Calculated properties

Within PET-OMat-S (machine-learned potential), BeZnS$_{2}$ in P$\bar{4}$m2, No. 115 (at 3 GPa) is found to have a mean atomic volume of 16.6 Å³ per atom. BaCaMg in I4mm, No. 107 (+1% biaxial strain in the (110) plane) was studied in PET-OMat-S (machine-learned potential), where its mean atomic volume equals 42.4 Å³ per atom. Within B3LYP+SOC, FrBaF$_{3}$ in R3c, No. 161 is found to have a mean atomic volume of 26.6 Å³ per atom. ZnIn$_{2}$SiO$_{6}$ in R3, No. 146 was studied in MACE-MPA-0 (machine-learned potential), where its mean atomic volume equals 11.1 Å³ per atom. WMoSe4 in Cm (at 2 GPa) was studied in HSE06+D3, where its mean atomic volume equals 19.3 Å³ per atom. Within HISS+SOC, Cu2CdSnS2Se2 in Fmm2 is found to have a mean atomic volume of 22.8 Å³ per atom. Within GGA-PBEsol, AgCr2BiF8 in I422 is found to have a mean atomic volume of 13.9 Å³ per atom. SiGeO$_{4}$ in I$\bar{4}$, No. 82 was studied in r²SCAN, where its mean atomic volume equals 15.3 Å³ per atom. Experiment gives unstrained BN (F-43m) a volume of 5.91 Å³/atom (diffraction). w-boron nitride in P6$_{3}$mc, No. 186 (-2.4% uniaxial strain along [11-20]) was studied in r²SCAN, where its mean atomic volume equals 5.8 Å³ per atom. Y$_{4}$SeS$_{5}$ in Cm, No. 8 was studied in r²SCAN, where its mean atomic volume equals 26.4 Å³ per atom. In the lab, SiO2 (P3121) shows a volume of 12.58 Å³/atom (diffraction). beta-cristobalite silica in I$\bar{4}$2d, No. 122 was studied in GGA-PBEsol, where its mean atomic volume equals 15.3 Å³ per atom. Within AM05, Hf$_{2}$MoPt in P4/mmm, No. 123 is found to have a mean atomic volume of 17.5 Å³ per atom. InGa$_{2}$AuAs$_{4}$ in Pmm2, No. 25 was studied in GGA-PBEsol, where its mean atomic volume equals 24.2 Å³ per atom. Sn$_{2}$TeSe$_{6}$ in P$\bar{3}$1m, No. 162 was studied in rVV10, where its mean atomic volume equals 27.7 Å³ per atom. Experiment gives BaO2 (I4/mmm) a volume of 16.33 Å³/atom (diffraction). CaC2-type barium peroxide was studied in GGA-PBEsol, where its mean atomic volume equals 16.0 Å³ per atom. GaAl2PBi2 in Imm2 was studied in LDA, where its mean atomic volume equals 26.8 Å³ per atom.